Simulation summary

Within DFT-PBEsol, Ge1 N4 Si1 Sn1 (Pm, #6) (ε_biax = -2.4% in the (100) plane) (remark: doubtful) is found to have a harmonic average of the effective mass of holes over crystal directions of 2.700 m0.
ordered KCl0.75Br0.25 (Pmmm, #47) ((010) plane strained biaxially by +2.4%, remaining dimensions unchanged) was studied in HSE06@PBE, where its calculated energy band gap equals 5.9 eV.
SrMgCr4O8 (Imm2) was studied in PBE+U, where its cell volume per atom equals 14 A^3/atom.
Experimentally, O2 Si1 (C2/c) has a volume of 17.22 Å³/atom (diffraction). Within rigid-ion Morse (force field), O2 Si1 (C2/c, #15) (remark: doubtful: it relaxed to a cell whose proportions differ from the given one's by over 8%) is found to have a cell volume per atom of 13 A^3/atom.
Within CHGNet 0.3.0+D3(BJ) (machine-learned potential), tetragonal BaTiO3 ((100) plane strained biaxially by +1.5%, remaining dimensions unchanged) is found to have an elastic strain energy of 5.181 meV per atom and a mean in-plane normal stress in the tension-positive convention of 4.050 GPa.
Within DFT-PBEsol, ordered KLi4Ta0.5Nb0.5O5 (P1, #1) is found to have a cell volume per atom of 11 A^3/atom.
As measured, unstrained Ag1 O1 Rb1 (I4/mmm) has a volume of 23.74 Å³/atom (diffraction). Ag1 O1 Rb1 (I4/mmm, #139) (ε_biax = -1.5% in the (001) plane) was studied in DFT-PBE, where its cell volume per atom equals 25 A^3/atom.
ordered AlAs0.5Sb0.5 (P3m1, #156) was studied in SevenNet-l3i5 (machine-learned potential), where its lowest optical phonon frequency at Γ (imaginary shown as negative) equals 65.36 cm^-1.
Cu1 K2 Sb1 (Cmcm, #63) was studied in mBJ, where its harmonic average of the effective mass of holes over crystal directions equals 2.014 m0.
Within DFT-PBEsol, Nb1 Ru2 Ti1 (P4/mmm, #123) is found to have a lowest optical phonon frequency at Γ (imaginary shown as negative) of 142.2 cm^-1.
Experimentally, SrZrO3 (Pm-3m) has a = 4.154 Å (cubic perovskite) and a density of 5.48 g/cm³ (cubic perovskite, pycnometry). cubic perovskite SrZrO3 was studied in DFT-PBEsol, where its lattice parameter a equals 4.128 Å, its density equals 5.354 g/cm^3 and its mean nearest-neighbour distance equals 2.235 Å.
Within DFT-PBE, Pb1 Si6 Sn1 (R3m, #160) (lattice parameters set to SnGeSi6 values) (remark: without LO-TO splitting) is found to have a highest-frequency Γ mode without LO–TO splitting of 474 cm^-1.
Measurements on unstrained TiO2 (rutile, P42/mnm) find a highest zone-centre phonon of 826 cm⁻¹ (B2g, highest Raman-active mode). rutile TiO2 (ε_biax = +1% in the (001) plane) was studied in DFT-r2SCAN (remark: without LO-TO splitting), where its highest-frequency Γ mode without LO–TO splitting equals 794 cm^-1.
Within DFT-PBEsol, Cu1 In1 O8 W2 (P2, #3) (ε_[001] = -2%, uniaxial) is found to have a lattice parameter a of 4.819 Å, a cell parameter along the b axis of 5.836 Å, a lattice constant c of 4.886 Å, a density of 8.146 g/cm^3, a mean nearest-neighbour distance of 1.893 Å and a minimum first-shell distance around Cu of 2.045 Å.
Ga3 O6 Sc1 (Cm, #8) (ε_biax = +1% in the (001) plane) was studied in DFT-r2SCAN, where its average electron effective mass equals 0.31 m0.
ordered Mg0.5Zn0.5O (P3m1, #156) was studied in MACE-MPA-0 (machine-learned potential), where its energy difference ΔE with respect to the P-4m2 phase equals -7.27 meV per atom.